crystal; symmetry; system; method; remark; result; measured
bcc Fe; Im-3m, #229; -; LDA (VWN); -; magnetic moment per atom 2.15 Bohr magnetons per atom; saturation moment per atom 2.22 μB (magnetization)
TiN (110) surface; -; slab thickness = 5.9 Å; r²SCAN; -; work function φ 3.14 eV; TiN (Fm-3m): work function 4.6 eV
ordered Hf0.8Zr0.2Se2; C2/m, #12; 2D form, thickness 1 layer; r2SCAN+D3(BJ); -; directionally averaged hole effective mass (harmonic mean) 0.197 mₑ; -
AlGaO3; R3c, #161; Hg(Ga), on 1 of 8 sublattice sites; GGA-PBE; -; "total magnetic moment per cell 0.998 μB; maximum local spin moment 0.149 μB"; -
Fe2Cr3 (100) surface; C2/m, #12; slab thickness = 17.1 Å; LDA; -; "⟨d_NN⟩ 2.293 Å; separation of the film's two opposite outermost atomic planes 15.50 Å; minimum distance between any two atoms 2.143 Å"; -
InS; Pnnm; -; HSE; -; "calculated largest energy gap near the Fermi level 2.301 eV; calculated HOMO-LUMO energy gap ΔE_HL 2.301 eV"; band gap 1.9 eV (single crystal, 300 K, optical measurements)
NiFeAs4; R-3m, #166; Si(As) (4-fold site), on 1 of 16 sublattice sites; GGA-PBE; doubtful: it includes the strain energy of another functional's geometry; substitution energy -0.14 eV; -
Sn2CuPt (10-10) surface; P-3m1, #164; slab thickness = 10.6 Å; PET-MAD-S 1.6 (machine-learned potential); -; surface energy per unit area 0.95 J/m^2; -
Al3As2Sb (100) surface; Imm2, #44; slab thickness = 4.1 Å; GGA-PBEsol; -; E_vac − E_VBM 5.47 eV; -
Pb2CO3Br2; P4/mbm; Se substituting for Br (13-fold site), 1 in 8; GGA-PBEsol; doubtful; total magnetic moment per cell 1 μB; -
Al2CuAg (11-20) surface; P-6m2, #187; slab thickness = 4.3 Å; GGA-PBE; -; work function φ 4.38 eV; -
BiAgPCl; R3m, #160; 2D form, thickness 1 layer; r2SCAN+D3(BJ); -; cleavage energy 0.92 J/m^2; -
delta-WN (11-20) surface; P-6m2, #187; slab thickness = 10.0 Å; GGA-PBE; -; surface energy per unit area 1.65 J/m^2; -
β-GaCo (110) surface; -; slab thickness = 12.2 Å; r2SCAN+rVV10; -; work function φ 4.96 eV; -
RuMoP; P31m, #157; -; GGA-PBE; doubtful; D(E) averaged from about 0.4 eV below to about 0.4 eV above E_F 0.769 states/eV per atom; -
MgCdZn2O4; Pm; Al substituting for Zn (site 2 of 2), 1 in 8; GGA-PBE; -; "lattice parameter along the a axis 5.418 Å; unit-cell edge length b 3.342 Å; c 5.888 Å; ⟨d⟩ from the doped site to its 4 NNs 1.807 Å; ΔV_atom/V_atom -0.599 %"; -